* rhombohedral ordered In₀.₅Ga₀.₅S₀.₅Se₀.₅ (R3m): PBE+D3(BJ) (remark: without LO-TO splitting) top zone-centre optical mode 295 cm^-1
* hexagonal Ga₂Ca(112̄0) slab (P6₃/mmc), 6.8 Å thick film: DFT (PBE) calculated band-gap energy 0.00 eV
* hexagonal MoTaSe₄ (P6̄m2), neutral tantalum self-interstitial, periodic cell with 24 atoms: PBE+D3(BJ) density of states N(E) averaged over approximately E_F ± 0.4 eV 0.433 states/eV per atom
* tetragonal Ni₂CeSiGe(100) slab (I4mm), 4.1 Å thick film: DFT (r2SCAN) (remark: doubtful: it includes the strain energy of another functional's geometry) specific surface energy 1.59 J m-2
* rock-salt ZnO(001) slab (Fm3̄m), 6.4 Å thick film: DFT (PBE) CBM depth below vacuum 4.27 eV; vs expt.: ZnO (P63mc): electron affinity = 4.35 eV (approximate)
* cubic ordered InSb₀.₂₅As₀.₇₅ (P4̄3m): CHGNet 0.3.0 (machine-learned potential) largest normal-mode wavenumber at the simulation cell's Brillouin-zone center 120.3 cm^-1, alloy formation enthalpy from the F4̄3m parent compounds InSb and InAs 3.077 meV atom⁻¹
* alpha-NaFeO2-type BiKS₂(112̄0) slab, 8.3 Å thick film: PET-OMAD-S (machine-learned potential) specific surface energy 0.36 J m-2
* B₃P₂N, two-dimensional structure: DFT (PBEsol) CBM depth below vacuum 3.59 eV
* rhombohedral Bi₂MnTe₄ (R3̄m), neutral vacancy on the manganese sublattice, 28-atom simulation cell, +3% equibiaxial strain parallel to (0001): DFT (LDA) calculated maximum gap around the Fermi energy 0.223 eV, calculated energy of the lowest unoccupied state relative to the highest occupied state 0.000 eV; vs expt.: undoped Bi2MnTe4 (R-3m): band gap = 0.17 eV (single crystal, 30 K, infrared interband onset)
* delafossite AlAgO₂(112̄0) slab (R3̄m), 5.8 Å thick film: HSE06@PBE CBM depth below vacuum 3.67 eV
* orthorhombic ScMgGe₂ (Amm2), scandium-site sodium, 14.3% Na substitution: DFT (PBE) density of states N(E) averaged over approximately E_F ± 0.4 eV 0.443 states/eV per atom
* hexagonal NiLa₂Si₃ (P6̄m2), neutral vacancy on the nickel sublattice, periodic cell with 24 atoms: DFT (LDA) mean outward displacement of first-shell atoms from the defect site 0.215 Å, largest displacement of a host atom 0.215 Å
* orthorhombic FeTe₂(010) slab, 15.4 Å thick film: DFT (PBEsol) (remark: doubtful) electron work function 4.77 eV
* Ge3Si6C (Cm): DFT (PBEsol) lattice constant a 12.47 Å, b 3.752 Å, lattice constant c 9.226 Å, ρ 3.521 g/cm3, average distance from each atom to its closest neighbor 2.218 Å, β (conventional cell) 119.5 °
* rhombohedral GaP(0001) slab (R3̄m), 18.9 Å thick film: DFT (LDA) specific surface energy 1.71 J m-2; vs expt.: GaP (zinc-blende, F-43m): surface energy = 1.9 J/m² ((110) face)
* hexagonal TaN (P6₃/mmc): DFT (r2SCAN) density of states N(E) averaged over approximately E_F ± 0.4 eV 0.236 states/eV per atom
* Ge2SSe (P21/m), sheet, 1 layer: rev-vdW-DF2 (remark: doubtful) cleavage energy 0.49 J m-2
* rhombohedral Tl₂O (R3̄m): r2SCAN+rVV10 V/N 22.6 Å3/atom; vs expt.: volume = 22.51 Å³/atom (diffraction)
* rhombohedral GeSb₂Se₂Te₂ (R3m), two-dimensional structure, 2-layer slab: vdW-DF-C09 (remark: doubtful) ionization potential 4.85 eV
* cubic InLa₂Sr (Fm3̄m): PET-MAD-S 1.6 (machine-learned potential) C11 32.29 GPa, C12 36.08 GPa, C44 21.79 GPa, largest normal-mode wavenumber at the simulation cell's Brillouin-zone center 113.6 cm^-1
* tetragonal CoScLiH₅ (P4/nmm), neutral vacancy on the hydrogen sublattice (3-fold site), 32-atom simulation cell, with respect to the elemental phases: revPBE (remark: doubtful: it includes the strain energy of another functional's geometry) formation enthalpy 0.69 eV
* orthorhombic SnSrO₃ (Imma), oxygen-site nitrogen (3-fold site), sublattice concentration 1/24: HSE06@PBE calculated maximum gap around the Fermi energy 2.186 eV, calculated energy of the lowest unoccupied state relative to the highest occupied state 2.186 eV, total spin magnetic moment of the cell 1 μ_B, largest on-site spin moment 0.275 μ_B; vs expt.: undoped SnSrO3 (Pnma): band gap = 4.16 eV
* tetragonal Be₄AgLi₃P₄ (I4mm), neutral vacancy on the phosphorus sublattice (site 1 of 3), periodic cell with 24 atoms: PBEsol+D3 calculated maximum gap around the Fermi energy 0.341 eV, calculated energy of the lowest unoccupied state relative to the highest occupied state 0.000 eV
* monoclinic ordered Sb₂Te₂.₅Se₀.₅ (Cm): DFT (LDA) (remark: doubtful: it includes the strain energy of another functional's geometry) heat of formation -0.14 eV/atom
* TiRh3 (Pm-3m): DFT (PBE) density of states N(E) averaged over approximately E_F ± 0.4 eV 0.869 states/eV per atom
* tetragonal Al₂NiCo (P4/mmm), neutral vacancy on the aluminum sublattice, 32-atom simulation cell, with respect to the elemental phases: MACE-MPA-0 (machine-learned potential) formation enthalpy 2.75 eV
* Ca2Cd2AlAs (P-6), Pb substituting for As (next to 3 Ca and 6 Cd), 1 in 6: DFT (PBEsol) lattice constant a 7.455 Å, lattice constant c 8.752 Å, mean distance between the dopant and its 9 nearest neighbours 3.087 Å, ΔV/V (per-atom volumes) 1.257 %
* PtS2 (P-3m1), sheet, 1 layer: DFT (PBEsol) calculated lowest direct bandgap 1.910 eV
* Mg3ZnCd2Te6 (P31m): DFT (PBEsol) V/N 32.7 Å3/atom
* HfZrTi2O8 (Cm): DFT (PBE) (remark: doubtful: it includes the strain energy of another functional's geometry) heat of formation -3.20 eV/atom
* tetragonal ordered Sc₀.₂₅In₀.₂₅Al₀.₅N (I4̄), -1% biaxial strain in the (001) plane: DFT (PBEsol) calculated maximum gap around the Fermi energy 2.537 eV, calculated energy of the lowest unoccupied state relative to the highest occupied state 2.537 eV
* orthorhombic Ga₂InP₂As(100) slab (Imm2), 8.1 Å thick film: PBE+D4 ionization potential 5.19 eV